DFT results

Formula; Symmetry; System; Method; Result; experimental value
Rb2TeF4Br2; I4/mmm, tetragonal; -; PBEsol; "lowest optical-branch frequency at the BZ center (negative for an imaginary mode) 32.49 1/cm; orientationally averaged electronic relative permittivity εr,∞ 3.023; polarization-averaged long-wavelength refractive index 1.739; signed birefringence (nε − nω) 0.549"; -
zinc-blende Si0.5Ge0.5; F-43m, cubic; shear strain of +3.6% between the [001] and [110] directions; PBEsol; "E(ε) − E(0) 6.011 meV per atom; tangential stress 2.518 GPa"; -
MnSe2; P-3m1, trigonal; in the MnS2 lattice; rVV10; "density of electronic states g(E) within roughly 0.2 eV on either side of the Fermi level 0.616 states/eV per atom; mean Fermi velocity ⟨vF⟩ 3.384 10⁵ m/s; electron spin polarization in an energy window around EF -32.24 %; maximum site-projected spin moment 2.549 μ_B"; unstrained MnSe2 (pyrite, Pa-3): ordered moment = 5 μB (for Mn)
Ag2PdSn; Amm2, orthorhombic; in the Ag2InSn lattice; PBEsol; "mean NN distance 2.753 Å; ⟨d⟩ from the Pd site to its 7 NNs 2.950 Å"; -
body-centered cubic Sr; -; -; LDA; volume 48 A^3/atom; Sr (Fm-3m): volume = 56.32 Å³/atom (diffraction)
Zn2GeSiP4; I-4, tetragonal; -; PBEsol; heat of formation -0.3 eV atom⁻¹; -
Be2Cd2Se3S; Cm, monoclinic; -; PET-MAD-S 1.6+D3(BJ) (machine-learned potential); heat of formation -0.8 eV atom⁻¹; -
ScCo3B2; P6/mmm, hexagonal; +2% uniaxial deformation along [11-20]; LDA; volume 10 A^3/atom; unstrained ScCo3B2 (P6/mmm): volume = 10.27 Å³/atom (diffraction)
HfCoNiSi3; R3m, rhombohedral; pressurized to 4 GPa; PET-OMat-S (machine-learned potential); lowest optical-branch frequency at the BZ center (negative for an imaginary mode) 109.9 1/cm; -
MoCo; Pmma, orthorhombic; -; r2SCAN; volume 13 A^3/atom; -
anticotunnite Li2O; -; ε_biax = +2.4% in the (001) plane; PET-OMAD-S (machine-learned potential); volume 8 A^3/atom; unstrained Li2O (Fm-3m): volume = 8.18 Å³/atom (diffraction)
Rb2PoI6; I4/m, tetragonal; -; r2SCAN0+SOC; theoretical E_gap 2.4 eV; -